Calculated properties

ZnMg₃O₄ (112̄0) [R3̄m, no. 166], 6.0 Å film by HSE06 => computed energy band gap 2.94 eV
GaInAl₂Se₄ [I222, no. 23] by PBEsol => computed energy band gap 0.00 eV
GaIn₂N₃ (100) [Cmc2₁, no. 36], 10.4 Å film by PBE => computed energy band gap 0.50 eV
Ge (110), 10.0 Å film, hydrogen-capped by PBEsol => computed energy band gap 0.67 eV
AgNaH₂F₄ (010) [C2/m, no. 12], 7.0 Å film by HSEsol => computed energy band gap 4.72 eV
ferroelectric LiTaO3 [R3c], (11-20) surface, 7.7 Å film by RPBE => computed energy band gap 2.99 eV [measured: bulk LiTaO3 (R3c): band gap = 4.53 eV (powder, diffuse reflectance)]
AlIn₂Sb₂As [Imm2, no. 44] by HSE06 => computed energy band gap 0.79 eV
Hf3S5Se [Cm], sheet, 1 layer by HSE06@PBE => computed energy band gap 1.82 eV [measured: bulk Hf3S5Se (alloy, P-3m1): band gap = 1.73 eV (300 K, optical absorption edge)]
SiO₂ (110) [C222₁, no. 20], 12.9 Å film by PBEsol => computed energy band gap 2.38 eV [measured: bulk SiO2 (quartz, P3121): band gap = 9.0 eV (approximate)]
Y₄O₄TeSe [Cmmm, no. 65] by LDA => computed energy band gap 1.54 eV
BiRb₃, (0001) thin film, about 12 Å thick, with Cs for the outermost Rb by HSE03 => computed energy band gap 0.34 eV
antifluorite Li₂O (110), 13.1 Å film by HSE06@PBE => computed energy band gap 4.86 eV [measured: bulk Li2O (Fm-3m): band gap = 8.0 eV (single crystal)]
HfSiO4 [F-43m], (110) surface, 11.7 Å film by PBEsol => computed energy band gap 0.85 eV [measured: bulk HfSiO4 (amorphous): band gap = 6.0 eV]
CdSiCl₆ [R3, no. 146] by GLLB-SC => computed energy band gap 6.22 eV
GdLaO3 [P3m1], (11-20) surface, 5.7 Å film by PBEsol => computed energy band gap 2.22 eV
GaScO3 [C2/m], (100) surface, 6.3 Å film by PBE => computed energy band gap 3.57 eV
SnSiO₄, (010) thin film, about 9 Å thick ({100} on the underlying tetragonal axes) by HSE06 => computed energy band gap 3.76 eV
AgCuAl2O4 [P-6m2], (11-20) surface, 7.3 Å film by PBE => computed energy band gap 1.02 eV
SnSSe [C2/m], sheet, 2 layers by PBE0@PBE => computed energy band gap 2.33 eV [measured: SnSSe (alloy, P-3m1): band gap = 1.59 eV (nanostructure, diffuse reflectance)]
VHfN₂ [Pmmn, no. 59] by PBE => computed energy band gap 0.00 eV
PtPdGe2 [Pmc21], (010) surface, 12.3 Å film by AM05 => computed energy band gap 0.00 eV
rhombohedral AlBiO₃ (112̄0) [R3c, no. 161], 10.7 Å film by PBE0 => computed energy band gap 3.97 eV
ZrO₂ [P4₂/nmc, no. 137] by PBEsol => computed energy band gap 4.00 eV [measured: band gap = 5.8 eV (tetragonal)]
tungstenite (WS₂) [P6₃/mmc, no. 194], 2D form, 5 layers by HSE06@PBE => computed energy band gap 1.58 eV [measured: WS2 (2H monolayer, P63/mmc): optical gap = 2.04 eV (monolayer, film, 280 K, photoluminescence)]